Computed values

| formula | space group | case | experiment | functional | result |
|---|---|---|---|---|---|
| hexagonal Mg$_5$In intermetallic | P$\bar{6}$2m, hexagonal | under uniaxial strain of -0.75% in the [0001] direction | - | PBE | atomic volume 22.9 Å^3/atom |
| hexagonal W$_2$Mn$_3$Si (tungsten manganese silicide) | P6$_3$/mmc, hexagonal | -3.6% strain along [0001], no Poisson relaxation | - | PBEsol | average nearest-neighbour interatomic distance 2.419 Å; min. Si–1NN distance 2.322 Å; longest Si bond length in the first coordination shell 2.322 Å |
| monoclinic Na$_2$CoAlO$_4$ (sodium cobalt aluminum oxide) | C2/m, monoclinic | under uniaxial strain of -0.8% in the [001] direction | - | PET-MAD-S 1.6 (machine-learned potential) | atomic volume 9.3 Å^3/atom |
| hexagonal WMoRh$_6$ intermetallic | P$\bar{6}$m2, hexagonal | - | - | MACE-MPA-0 (machine-learned potential) | incompressibility 315 GPa |
| cubic perovskite CsCdF3 | Pm-3m | +2.4% shear strain between [001] and [110] | - | PBEsol | one-third of the trace of the high-frequency dielectric tensor 2.644; direction-averaged n(0) 1.626 |
| Ga3O4 | Fd-3m | - | - | r2SCAN | DOS within ~0.4 eV of E$_F$ 0.203 states/eV per atom |
| CuCr2Se4 | Fd-3m | - | volume = 19.72 Å³/atom (293 K, diffraction) | LDA | atomic volume 18.4 Å^3/atom |
| D022 VNi$_3$ | - | under 6 GPa | VNi3 (I4/mmm) at ambient pressure: volume = 11.31 Å³/atom (diffraction) | PET-OMat-S (machine-learned potential) | atomic volume 10.9 Å^3/atom |